Within rSCAN, IrNi3Si2 in P-6m2, no. 187 is found to have a density of states within about 0.2 eV of the Fermi level of 0.545 states/eV per atom.
Au3TaS3Te in R3m, no. 160 was studied in r²SCAN, where its hole mass (harmonic mean over directions) equals 0.492 m_e, its shear modulus (Hill average) equals 17.94 GPa, its Young's modulus (Hill average) equals 46.00 GPa, its elastic constant C11 equals 62.59 GPa and its elastic constant C12 equals 22.61 GPa.
Within PET-OMat-S (machine-learned potential), TaNbPd6 in P-6m2 is found to have an energy of formation of -0.4 eV/atom.
Within r²SCAN, Nb8Au in I4/mmm, no. 139 (+2% biaxial (001) strain at constant perpendicular cell length) is found to have a density of states within about 0.2 eV of the Fermi level of 0.898 states/eV per atom, an energy relative to the unstrained cell of 17.56 meV/atom and a mean in-plane stress, positive in tension of 7.392 GPa.
Within GGA-PBEsol, HfNi2Zn in P4/mmm is found to have a volume of 14 Å³/atom.
triuranium silicide in I4/mmm, no. 139 was studied in r2SCAN-L, where its volume equals 19 Å³/atom. As measured, U3Si (Pm-3m) has a volume of 20.52 Å³/atom (diffraction).
CIN in Pmmn, no. 59 was studied in GW (G₀W₀@r2SCAN), where its computed smallest direct gap equals 7.405 eV.
In4Se5S3 in Cm (Cm order with 40% unlike pairs) was studied in rVV10, where its volume equals 26 Å³/atom.
Sr2Mg2SiGe in Pmc21 was studied in AK13 (remark: doubtful), where its refractive index at 589 nm equals 4.816.
B6P5As in Cm, no. 8 was studied in BEEF-vdW (remark: doubtful: it includes the strain energy of another functional's geometry), where its energy of formation equals -0.3 eV/atom.
Within GGA-PBEsol, WMoRuCo5 in C2 is found to have a volume of 12 Å³/atom.
C26H18N4Ni in Cmc21 (at 4.5 GPa) was studied in DFT-LDA, where its volume equals 7 Å³/atom. As measured, C26H18N4Ni (Cmc21) at ambient pressure has a volume of 9.38 Å³/atom (150 K, diffraction).